Computed values

Nb$_3$W$_2$Ta$_3$ (Imm2, No. 44), at 4 GPa
functional: PET-OMat-S (machine-learned potential)
V/N: 17 Å³ per atom

cobalt digermanide (C2/m, No. 12)
functional: HSE06
density of states within about 0.2 eV of the Fermi energy: 0.315 states/eV per atom

In$_2$Sc$_3$YN$_6$ (Amm2, No. 38), ε$_{biax}$ = -3.6% in the (001) plane
functional: rSCAN
remark: doubtful
electron effective mass m*: 0.36 mₑ

Ag$_2$SmLiP$_2$ (P-3m1, No. 164)
functional: BEEF-vdW
density of states within about 0.2 eV of the Fermi energy: 1.330 states/eV per atom
spin polarisation in the vicinity of the Fermi level: 84.01 %
largest atomic spin magnetic moment: 5.340 μ_B

Al$_6$PAs$_5$ (R3, No. 146)
functional: r2SCAN
formation energy: -0.6 eV/atom

PbFCl-type bismuth oxybromide, ε$_{biax}$ = -1.5% in the (001) plane
functional: GW (G₀W₀@PBE)
computed lowest direct bandgap: 4.017 eV
median ħω of optical transitions: 7.139 eV
experiment: unstrained BiOBr (P4/nmm): smallest direct gap = 3.0 eV (293 K, optical absorption)

IrNi3Ge2Si2 (Amm2)
functional: PBEsol
density of states within about 0.2 eV of the Fermi energy: 0.192 states/eV per atom

Cd$_8$NbTi (P4/m, No. 83)
functional: PBEsol
remark: doubtful
density of states within about 0.2 eV of the Fermi energy: 1.001 states/eV per atom
spin polarisation in the vicinity of the Fermi level: 39.10 %
largest atomic spin magnetic moment: 1.217 μ_B

CuPdLa$_2$ (P4/mmm, No. 123)
functional: r2SCAN
V/N: 24 Å³ per atom

SbInPAs (R3m, No. 160), at 4 GPa
functional: r²SCAN+rVV10
computed energy band gap: 0.0 eV

CoCa$_2$O$_3$ (Immm, No. 71)
functional: PET-OMat-S (machine-learned potential)
compression modulus: 115 GPa

HgRh$_3$La$_2$ (R-3m, No. 166)
functional: r²SCAN+D3(BJ)-ATM
density of states within about 0.2 eV of the Fermi energy: 0.642 states/eV per atom

Sr$_2$SbTaO$_6$ (C2/m, No. 12), at 6 GPa
functional: PBEsol
enthalpy relative to the R-3 phase: -2.910 meV per atom

C$_4$H$_5$N$_3$O$_2$ (P1, No. 1), at 4 GPa
functional: PET-OMat-S+D3(BJ) (machine-learned potential)
remark: doubtful: it relaxed to a cell whose proportions differ from the given one's by over 8%
V/N: 8 Å³ per atom
experiment: C4H5N3O2 (P1) at ambient pressure: volume = 9.69 Å³/atom (105 K, diffraction)

Cu$_3$Ag$_2$ (R-3m, No. 166)
functional: r2SCAN
formation energy: 0.1 eV/atom

argutite (germanium dioxide)
functional: optPBE-vdW
ΔE relative to C2/m: -134.2 meV per atom

Zr3W2 (I4/mmm), -0.8% uniaxial strain along [001]
functional: OFR2
density of states within about 0.2 eV of the Fermi energy: 1.478 states/eV per atom
energy relative to the unstrained structure: 0.496 meV per atom
applied uniaxial stress (σ > 0 for tension): -0.686 GPa

IrKSe$_2$ (P-3m1, No. 164)
functional: Hartree-Fock+SOC
computed energy band gap: 8.0 eV

Al$_4$Co$_5$ (I4/mmm, No. 139), ε$_{biax}$ = -3% in the (001) plane
functional: PBEsol
lattice strain perpendicular to the (001) planes: 3.518 %

Ni$_2$TiLaGe$_2$ (P-3m1, No. 164), +3% biaxial strain in (0001), no Poisson relaxation
functional: rVV10
density of states within about 0.2 eV of the Fermi energy: 0.740 states/eV per atom

GaHgLa (P6$_3$/mmc, No. 194), in the LaZnGa lattice
functional: HISS
computed energy band gap: 0.0 eV

Pb$_2$CaO$_5$ (C2/c, No. 15)
functional: HSE06
computed lowest direct bandgap: 1.682 eV

Ca2Ga2O5 (Ima2)
functional: G0W0+BSE
refractive index at 589 nm including excitonic effects: 1.877

Zr4AsSe5 (C2/m), -1.2% biaxial strain in the (001) plane
functional: HSE06
V/N: 23 Å³ per atom

Ti4Mn3Ru (Pmmm)
functional: MACE-MPA-0 (machine-learned potential)
Hill shear modulus: 79.96 GPa
isotropic Young's modulus in the Voigt–Reuss–Hill (VRH) scheme: 207.5 GPa
VRH Poisson's ratio: 0.297
polycrystalline longitudinal sound velocity: 6.314 km/s
transverse elastic wave velocity in the polycrystal: 3.391 km/s
Debye temperature Θ$_D$ from the average sound velocity: 471.6 K

TiZr$_3$Ca$_4$O$_{12}$ (P4/mmm, No. 123), at 2 GPa
functional: r2SCAN
electron effective mass m*: 0.75 mₑ

Hg$_2$Mg$_2$SeTe$_3$ (R3m, No. 160)
functional: MACE-MPA-0 (machine-learned potential)
remark: without LO-TO splitting
highest-frequency Γ mode without LO–TO splitting: 273 1/cm

NaFr$_3$BrCl$_3$ (Amm2, No. 38)
functional: PBEsol
formation energy: -1.8 eV/atom

AuAg (I41/amd), started as I41/amd
functional: HSE06
density of states within about 0.2 eV of the Fermi energy: 0.233 states/eV per atom
avg. Fermi velocity v$_F$: 14.23 10⁵ m/s

W$_2$NiLa$_2$Sr$_2$O$_{12}$ (R-3m, No. 166), at 5 GPa
functional: PBEsol
largest atomic spin magnetic moment: 1.511 μ_B
experiment: W2NiLa2Sr2O12 (R-3) at ambient pressure: ordered moment = 1.84 μB (for Ni, 1.7 K, neutron powder diffraction)

Pt$_3$CoNb$_4$Si$_4$ (Pm, No. 6)
functional: r2SCAN
formation energy: -0.8 eV/atom

Hf$_4$N$_3$ (R-3m, No. 166), ε$_{biax}$ = -1.5% in the (0001) plane
functional: WC
density of states within about 0.2 eV of the Fermi energy: 0.433 states/eV per atom